DFT results

| Crystal | Symmetry | Case | Theory | Remark | Result | experimental value |
|---|---|---|---|---|---|---|
| Au6Cu7 | R-3m | - | MACE-MPA-0 (machine-learned potential) | - | formation energy from the elements 0.00 eV/atom | - |
| ordered Cu$_2$SiSe$_{2.5}$S$_{0.5}$ | Cm | - | N12 | doubtful: it includes the strain energy of another functional's geometry | formation energy from the elements -0.27 eV/atom | - |
| AuCu$_3$ | P6$_3$/mmc | - | HSEsol | - | electronic density of states near the Fermi level (within about 0.4 eV) 0.253 states/eV per atom | - |
| double perovskite MgLa$_2$RhO$_6$ | - | (010) face, 8.4 Å thick film | DFT (PBEsol) | - | magnetization M 0.10 μB per atom | - |
| MgSnO$_2$ | Pmm2 | free-standing 2D crystal, layer number N = 1 | r2SCAN meta-GGA | doubtful: it includes the strain energy of another functional's geometry | formation energy from the elements -1.96 eV/atom | - |
| Y4Ga2N | I4/mmm | (001) surface, 14.8 Å film | HSE06 hybrid DFT | - | electronic density of states near the Fermi level (within about 0.2 eV) 0.448 states/eV per atom | - |
| Cu$_2$WO$_4$ | P$\bar{1}$ | copper-site calcium (site 1 of 5), 1/8 substitution | DD-r2SCANH | doubtful | theoretical widest band gap in the vicinity of the Fermi level 1.155 eV | undoped Cu2WO4 (P1): band gap = 1.97 eV (powder, diffuse reflectance) |
| V$_3$Ir$_5$ | Amm2 | iridium-site silver (site 2 of 3), 1/20 substitution | HISS | doubtful: the cells may be in different spin or electronic states, so their differences needn't come from the stated change | electronic density of states near the Fermi level (within about 0.4 eV) 0.418 states/eV per atom | - |